Within WC, Ir2MgSi (Fm-3m) is found to have a calculated energy gap of 0.00 eV.
Within r²SCAN, NbSi4TaZr2 (P2/m) ((100) biaxial strain, ε = +2%) is found to have a lattice parameter a of 6.306 angstrom, a lattice parameter b of 3.784 angstrom, a lattice constant c of 6.587 angstrom, a mass density of 6.404 g/cm^3, an average nearest-neighbour interatomic distance of 2.617 angstrom and a minimum distance from Si to its nearest neighbors of 2.590 angstrom.
Within GGA-PBE, ZrNbN2 (P4/mmm) is found to have a volume per atom of 11.5 Å³/atom.
Within PW91, Mn2STe (R3m) is found to have a net magnetic moment μ of 2.41 Bohr magnetons per atom.
AgF4K2 (I4/mmm) was studied in PET-MAD-S 1.6 (machine-learned potential), where its frequency of the lowest Γ-point optical mode (negative values denote imaginary frequencies) equals 53.29 cm-1.
As2GaIn2P5 (R3m) was studied in GGA-PBEsol, where its formation energy per atom equals 0.00 eV atom⁻¹.
Within GGA-PBE, NiO (P42/mmc) (uniaxially strained by -2% along [100]) (remark: without LO-TO splitting) is found to have a maximum zone-center phonon frequency (no LO-TO splitting) of 642 cm-1. In experiments on unstrained NiO (R-3m), the highest zone-centre phonon is 398.6 cm⁻¹ (295 K, infrared reflectivity).
Within GGA-PBEsol, Zr2Ti2NbN5 (Immm) (at 16 GPa) is found to have a DOS near EF (about ±0.2 eV) of 0.377 states/eV per atom.